Cd7 S1 Se2 Te4 in Cm; Stillinger-Weber (force field) (remark: without LO-TO splitting); highest-frequency Γ mode without LO–TO splitting: 343 cm⁻¹
Cl3 Hg1 Rb1 in Pm3̄m; DFT (r2SCAN); ρ_calc: 4.391 g/cm^3; ⟨d_NN⟩: 2.866 Å; unit-cell parameter a: 5.294 Å; average Rb-site bond length (12 nearest neighbors): 3.744 Å; vs expt.: a = 5.219 Å (cubic)
Li1 Na1 Nb2 O6 in R3, under biaxial strain of -0.8% in the (0001) plane; DFT (PBE); elastic strain energy: 1.640 meV per atom; half-trace of the in-plane stress tensor (compression negative): -2.355 GPa
Cr1 N4 Nb2 W1 in Amm2, under biaxial strain of -2% in the (001) plane; DFT (PBEsol); near-Fermi-level density of states (DOS, window half-width ≈ 0.2 eV): 0.381 states/eV per atom; degree of spin polarisation around E_F: 36.97 %; highest spin moment of any atom: 1.178 μB; elastic strain energy: 19.79 meV per atom; half-trace of the in-plane stress tensor (compression negative): -16.11 GPa
Ba2 O6 Ti1 Zr1 in Fm3̄m; AM05; theoretical E_g^dir: 2.362 eV
Hf3 S4 Se2 in P1̄; DFT (LDA); theoretical E_g: 0.68 eV
InBiFe2O6 in R3; DFT (PBE); conduction-band effective mass: 1.35 m_e
Hf1 O4 Ti1 in F4̄3m, under biaxial strain of -0.5% in the (001) plane; DFT (PBEsol); theoretical E_g: 4.07 eV; vs expt.: Hf1 O4 Ti1 (orthorhombic, Pbcn): optical gap = 3.42 eV (film, annealed, indirect allowed transition, XPS Hf:Ti 0.38:0.62, optical absorption)
Al9 Co8 Ti13 in R3m; DFT (PBE); magnetic moment per atom: 0.08 μB per atom
FeTaP2I2 in P-6m2; PBE+D3(BJ); unit-cell parameter a: 3.430 Å; lattice constant c: 12.00 Å; ρ_calc: 7.503 g/cm^3; ⟨d_NN⟩: 2.545 Å; shortest Fe–neighbor distance in the first coordination shell: 2.281 Å; distance from iron to the furthest atom in its first coordination sphere: 2.281 Å
cubic perovskite lead metastannate in Pm3̄m; DFT (LDA) (remark: doubtful); ⟨d_NN⟩: 2.186 Å
Na2CuP in Cmcm; DFT (PBEsol); unit-cell parameter a: 8.634 Å; lattice parameter b: 6.886 Å; lattice constant c: 5.178 Å; ρ_calc: 3.031 g/cm^3; ⟨d_NN⟩: 2.576 Å; vs expt.: a = 8.67, b = 6.98, c = 5.3 Å (on the paper's own axes)